DFT results

[PBE] Pb₅SSe₄ (Immm, #71), (100) surface, thickness t = 4.4 Å: E_vac − E_CBM = 3.3 eV
[LDA] rutile GeO₂ (P4₂/mnm, #136), (100) surface, thickness t = 11.0 Å: E_vac − E_VBM = 8.7 eV
[PBE0] Ti₂SnGeO₈ (Immm, #71), (010) surface, thickness t = 9.8 Å: E_vac − E_CBM = 5.6 eV
[HSE06] IrSi (P213), (001) surface, 4.7 Å film (remark: doubtful: the step to a band edge, which was taken from another method's bands, may not hold here): E_vac − E_CBM = 4.7 eV
[PBEsol] PtCoO₂ delafossite: average v_F = 6.635 10⁵ m/s
[PBEsol] Nb3Cr3Ga2 (R32): mass density = 8.354 g/cm³, average distance from each atom to its closest neighbor = 2.486 Å, unit-cell parameter a = 6.885 Å, c lattice constant = 8.341 Å, average distance d_avg from Cr to the 14 nearest atoms = 2.815 Å, average distance d_avg from Nb to the 14 nearest atoms = 2.823 Å
[AM05] MnCoPdNi (Pmm2, #25): DOS near E_F (about ±0.2 eV) = 0.922 states/eV per atom, average v_F = 2.462 10⁵ m/s, spin polarization ratio near the Fermi energy = -34.40 %, largest on-site spin moment = 3.222 Bohr magnetons
[WC] LaYH6O6 (P-6): effective mass of electrons = 0.54 mₑ
[LAK] LuOF (R3̄m, #166), (0001) surface, thickness t = 12.4 Å (remark: doubtful: it includes the strain energy of another functional's geometry): surface energy σ = 1.2 J/m²
[HSE06] MgCdCl₂Br₂ (Cm, #8), freestanding sheet, 2-layer-thick film (remark: doubtful): E_vac − E_VBM = 8.1 eV
[PBE] CeLaAl₂Si₂ (Imm2, #44), (010) surface, thickness t = 4.3 Å: average distance from each atom to its closest neighbor = 2.651 Å, vertical distance between the film's topmost and bottommost nuclei = 2.551 Å, closest atom–atom distance = 2.452 Å
[PBEsol] α-Sn, (001) surface, H-capped slab of thickness 6.5 Å: nucleus-to-nucleus film thickness excluding hydrogen atoms = 4.788 Å, shortest distance between non-H atoms = 2.804 Å
[PBE] Ga₃TeSe₂, freestanding sheet: unit-cell parameter a = 3.934 Å, b-axis lattice constant = 10.35 Å, average distance from each atom to its closest neighbor = 2.517 Å, thickness d from the bottommost to the topmost atom = 5.242 Å, average distance d_avg from Se to the 3 nearest atoms = 2.517 Å
[PBEsol] HfTiO4 (C2/m): ΔH_f = -3.4 eV per atom [observed: HfTiO4 (orthorhombic alpha-PbO2 type, disordered, Pbcn): formation enthalpy = -2034 kJ/mol (powder, 298 K, oxide-melt solution calorimetry with tabulated oxide enthalpies)]
[PBEsol] TiTaC₂ (R3̄m, #166), vanadium atom occupying a Ti lattice site, site fraction 1/7: unit-cell parameter a = 3.090 Å, c lattice constant = 15.07 Å, average distance from the dopant site to its 6 nearest neighbors = 2.147 Å, volume change per atom = -0.743 %
[PBE+D3(BJ)] HfSTe (C2/m, #12): average volume per atom = 26 Å3/atom
[r2SCAN] AgReO4 (I41/a): unit-cell parameter a = 5.367 Å, c lattice constant = 11.58 Å [observed: a = 5.372, c = 11.793 Å (297 K, diffraction)]
[r2SCAN+D3(BJ)] WSSe (P3m1), sheet, 2 layers: hole eff. mass (directional harmonic avg.) = 0.778 mₑ
[r2SCAN] CsCl-type ScCu: DOS near E_F (about ±0.4 eV) = 0.699 states/eV per atom
[PBE] Ge₅STe₄ (Cm, #8): calculated lowest direct band-gap energy E_dir = 0.656 eV
[revPBE] SrSnP (P4/nmm), (100) surface, 6.5 Å film: DOS near E_F (about ±0.2 eV) = 0.237 states/eV per atom
[PBE] Ti3Al (P63/mmc), (0001) surface, 6.9 Å film: work function = 4.3 eV
[r2SCAN] CuMnSb (I-4m2): DOS near E_F (about ±0.4 eV) = 0.182 states/eV per atom, largest on-site spin moment = 4.106 Bohr magnetons [observed: CuMnSb (cubic, F-43m): ordered moment = 3.9 μB (for Mn, 4.2 K)]
[rev-vdW-DF2] ReAg2Cl6 (R-3), sheet, 2 layers: cleavage energy = 0.3 J/m²
[r2SCAN] LiMgAs (F-43m), (110) surface, 4.4 Å film: surface energy σ = 0.7 J/m²
[HSE06] stishovite (SiO₂) (P4₂/mnm, #136), (110) surface, thickness t = 6.0 Å: calculated energy gap = 5.8 eV [observed: bulk SiO2 (P42/mnm): optical gap = 8.75 eV (single crystal, 290 K, optical absorption threshold)]
[PBE] Zn₄Hg₄S₄Te₃Se (P3m1, #156): ΔH_f = -0.4 eV per atom
[PBEsol] RbCsPtI₆ (F4̄3m, #216), Sr_Rb, site fraction 1/4: calculated highest occupied to lowest unoccupied eigenvalue gap = 0.000 eV
[PBE] In₂AlAs₃ (Cc, #9), (010) surface, thickness t = 19.2 Å: E_vac − E_VBM = 5.0 eV
[PBE] MnBi₂Te₄, neutral Bi_Mn in a sheet, 28-site supercell (remark: doubtful: the moment doesn't fit the electron count, so bands are partly filled on this k-mesh): net μ_spin per cell = 15.46 Bohr magnetons, largest on-site spin moment = 4.503 Bohr magnetons
[PBE] Ge2Sc2S5 (P-3m1), sheet, 1 layer (remark: doubtful: it includes the strain energy of another functional's geometry): ΔH_f = -1.1 eV per atom
[PBE] Zr5ScGaTe2 (Amm2): DOS near E_F (about ±0.4 eV) = 0.550 states/eV per atom